{"compound": "monoclinic HfZr2STe5", "space_group": "Cm", "system": "(001) biaxial strain, ε_∥ = +1%, ε_⊥ = 0", "method": "rev-vdW-DF2", "DOS within ~0.2 eV of E_F [states/eV per atom]": 0.249, "energy relative to the unstrained structure [meV per atom]": 1.112, "average in-plane stress (tensile positive) [GPa]": 0.618}
{"compound": "TaCo2", "space_group": "Fd-3m", "system": "spins ferromagnetic", "method": "WC", "DOS within ~0.2 eV of E_F [states/eV per atom]": 1.355, "spin polarisation near the Fermi level [%]": -19.57, "maximum site-projected spin moment [μB]": 0.347}
{"compound": "tetragonal TiCo2Sn", "space_group": "P4/mmm", "system": "(001) biaxial strain, ε_∥ = +1%, ε_⊥ = 0", "method": "r2SCAN", "DOS within ~0.2 eV of E_F [states/eV per atom]": 0.205, "average electron speed at the Fermi level [10⁵ m/s]": 5.416, "spin polarisation near the Fermi level [%]": 74.66, "maximum site-projected spin moment [μB]": 1.318, "energy relative to the unstrained structure [meV per atom]": 3.136, "average in-plane stress (tensile positive) [GPa]": 3.420, "expt.": "unstrained TiCo2Sn (Fm-3m): ordered moment 1.03 μB (for Co, Moment per Co)"}
{"compound": "ZrIr6Al", "space_group": "P4/mmm", "system": "+1% uniaxial strain along [001]", "method": "WC", "DOS within ~0.2 eV of E_F [states/eV per atom]": 0.874}
{"compound": "tetragonal Pd5TlSb", "space_group": "P4/mmm", "method": "HSE06", "DOS within ~0.2 eV of E_F [states/eV per atom]": 0.141}
{"compound": "CaFeIrGe2", "space_group": "I-4m2", "method": "r2SCAN", "DOS within ~0.2 eV of E_F [states/eV per atom]": 0.528, "spin polarisation near the Fermi level [%]": -9.87, "maximum site-projected spin moment [μB]": 2.790}
{"compound": "orthorhombic NbW3Mo", "space_group": "Fmm2", "system": "+1% [010] uniaxial strain", "method": "r2SCAN", "DOS within ~0.2 eV of E_F [states/eV per atom]": 0.416, "applied uniaxial stress (σ > 0 for tension) [GPa]": 2.985}
{"compound": "tetragonal Pd5Au", "space_group": "P4/mmm", "method": "LDA", "DOS within ~0.2 eV of E_F [states/eV per atom]": 1.657}